Simulation summary

1. Si₂GeAl (space group Cm): PET-OMAD-S (machine-learned potential) volume 16.6 Å^3/atom
2. rock salt InSe (space group Fm-3m): DFT (PBEsol) volume 24.4 Å^3/atom
3. ScHf₂Cu₃ (space group P4/mmm): HISS volume 17.3 Å^3/atom
4. ZrRh₂Ga (space group I4/mmm): mBEEF volume 15.3 Å^3/atom
5. Hg₂Zn₃S₃Se₂ (space group R3m): vdW-DF3-opt2 volume 23.3 Å^3/atom
6. SrCu2O2 (space group I41/amd), +2% uniaxial strain along [001]: TM volume 14.4 Å^3/atom
7. BaPt₃ (space group R-3m), [11-20] axis strained uniaxially by -4.5%: BEEF-vdW volume 24.7 Å^3/atom
8. HfSc3Ir2 (space group Fmm2): r2SCAN meta-GGA volume 20.1 Å^3/atom
9. PbTiF₆ (space group Fm-3m): r2SCAN meta-GGA volume 20.2 Å^3/atom
10. LiC₂O₂ (space group C2/m): DFT (PBEsol) volume 11.1 Å^3/atom
11. AlGaSnI₆ (space group R3), [1-100] axis strained uniaxially by +1%: rVV10 volume 40.6 Å^3/atom
12. Sr2Ir2AlSi (space group P4mm), -4.5% biaxial strain in the (001) plane: HSE12 volume 24.0 Å^3/atom
13. Mg₂Ti₄CN (space group P-3m1): MACE-MPA-0 (machine-learned potential) volume 14.8 Å^3/atom
14. CdSe (space group P4₂/mnm): optB88-vdW volume 31.0 Å^3/atom; vs expt.: CdSe (P63mc): volume 28.05 Å³/atom (diffraction)
15. Ta4CN3 (space group P2/m): BLYP volume 11.3 Å^3/atom
16. cubic Sr₂Si, under biaxial strain of -0.8% in the (001) plane: r2SCAN meta-GGA volume 36.5 Å^3/atom; vs expt.: unstrained Sr2Si (Pnma): volume 33.35 Å³/atom (diffraction)
17. CdSc4Zr (space group P4/mmm): HSE06 hybrid DFT volume 23.8 Å^3/atom
18. P₂Se (space group P2₁/m): rev-vdW-DF2 volume 21.3 Å^3/atom
19. NaFeS3 (space group R-3), +2% biaxial strain in the (0001) plane: DFT (PBEsol) volume 18.9 Å^3/atom
20. Ti₃Mo₂WGe₂Si (space group Amm2): DFT (PBEsol) volume 15.1 Å^3/atom
21. CO₂ (space group Pnma), 1 GPa: HSE06+D3 volume 13.8 Å^3/atom; vs expt.: CO2 (Pa-3) at ambient pressure: volume 14.82 Å³/atom (150 K, diffraction)
22. SnGe₅Si₂ (space group R3m): r2SCAN+SOC volume 23.5 Å^3/atom
23. 4H-SiC, 7.5 GPa: DFT (PBEsol) volume 10.0 Å^3/atom; vs expt.: SiC (R3m) at ambient pressure: volume 10.36 Å³/atom (diffraction)
24. BaRh2Ga3 (space group P6/mmm): r2SCAN meta-GGA volume 19.4 Å^3/atom
25. MgZr₃Zn₂NiAl₂ (space group Amm2): r2SCAN meta-GGA volume 17.3 Å^3/atom
26. SrZrF₆ (space group Fm-3m): mBEEF volume 21.9 Å^3/atom
27. Pb3Ga3Ge2SbO14 (space group P321): r2SCAN meta-GGA volume 13.8 Å^3/atom
28. TaPt (space group Pmma): HSE06 hybrid DFT volume 16.1 Å^3/atom
29. MgAu₂S₄ (space group I4₁/a): PET-OMat-S (machine-learned potential) volume 19.7 Å^3/atom
30. Zr₄Si₂CN (space group P-3m1), under biaxial strain of -2.25% in the (0001) plane: DFT-LDA volume 14.8 Å^3/atom
31. Cu₂InGaSe₂S₂ (space group Fmm2): r2SCAN+rVV10 volume 21.1 Å^3/atom
32. Hf₂SnSb₃ (space group P-4m2), under biaxial strain of +0.75% in the (100) plane: HISS volume 23.6 Å^3/atom